| formula | symmetry | case | functional | remark | volume per atom [Å3/atom] | experiment |
|---|---|---|---|---|---|---|
| DyCuOSe | P4/nmm | -0.75% biaxial strain in the (100) plane | MACE-MPA-0 (machine-learned potential) | - | 16.4 | - |
| Pb2ScLiO6 | R3, rhombohedral | - | DFT (PBEsol) | - | 12.6 | - |
| BaNa4As2 | R-3m, rhombohedral | +3% biaxial strain parallel to (10-10) | SevenNet-0 (machine-learned potential) | - | 29.0 | - |
| GeSe2 | I-42d, tetragonal | +2.4% biaxial strain parallel to (001) | rVV10 | doubtful: it relaxed to a cell whose proportions differ from the given one's by over 8% | 28.3 | - |
| C18H10Cl2O2S2 | P-1, triclinic | under uniaxial strain of -0.75% in the [100] direction | rVV10 | - | 10.9 | unstrained C18H10Cl2O2S2 (P-1): volume = 11.20 Å³/atom (130 K, diffraction) |
| ZnCu | Pmmn, orthorhombic | - | SevenNet-l3i5 (machine-learned potential) | - | 13.1 | ZnCu (Pm-3m): volume = 12.77 Å³/atom (diffraction) |
| C16H22Br6F2N2Sn | P-1, triclinic | - | DFT-LDA | - | 11.3 | volume = 12.91 Å³/atom (296 K, diffraction) |
| AgCu7 | P-6m2, hexagonal | -1.5% biaxial strain parallel to (10-10) | GFN1-xTB (tight binding) | - | 14.4 | - |
| Zn4Pt4RhIr3Sc4 | P-43m, cubic | - | r2SCAN meta-GGA | - | 15.3 | - |
| ZnPb5STe5 | P3m1, trigonal | - | HSE06 hybrid DFT | - | 41.0 | - |
| Ca2AuO2Cl | R-3m | +1% biaxial strain in the (0001) plane | rSCAN | - | 19.1 | - |
| SrVS3 | Cmc21 | - | DFT (PBEsol) | - | 19.7 | - |
| MgSc2Te4 | Ama2 | - | DFT (PBEsol) | - | 35.2 | - |
| Sn2Se | P63/mmc | - | HSEsol | - | 25.4 | - |
| ScSbS | P4/nmm, tetragonal | - | PET-OMat-S (machine-learned potential) | - | 22.0 | - |
| Bi2Se2Te | I4/mmm, tetragonal | - | SevenNet-0 (machine-learned potential) | doubtful: it relaxed to a cell whose proportions differ from the given one's by over 8% | 29.7 | Bi2Se2Te (R-3m): volume = 29.43 Å³/atom (diffraction) |
| AuIrS4 | P2/m, monoclinic | +0.75% biaxial strain parallel to (001) | r2SCAN meta-GGA | - | 19.2 | - |
| ZnBeCu4Ge2Se6Te2 | Pm, monoclinic | -1.6% biaxial strain parallel to (001) | DFT (PBEsol) | - | 21.5 | - |
| B6O | R-3m | - | DFT (PBEsol) | - | 7.3 | volume = 7.37 Å³/atom (diffraction) |
| ZrHfN2O | I4mm, tetragonal | - | r2SCAN meta-GGA | - | 17.5 | - |
| Pt2Ge3 | P63/mmc, hexagonal | - | r²SCAN-L | - | 18.2 | - |
| InTi4N2S | P-6m2, hexagonal | +1.2% biaxial strain parallel to (11-20) | HSEsol | - | 13.0 | - |
| Al4In2P3Sb3 | P-4m2, tetragonal | - | PET-MAD-S 1.6+D3(BJ) (machine-learned potential) | - | 26.0 | - |
| Y2S3 | Fddd | - | r2SCAN meta-GGA | - | 26.0 | Y2S3 (P21/m): volume = 23.57 Å³/atom (293 K, diffraction) |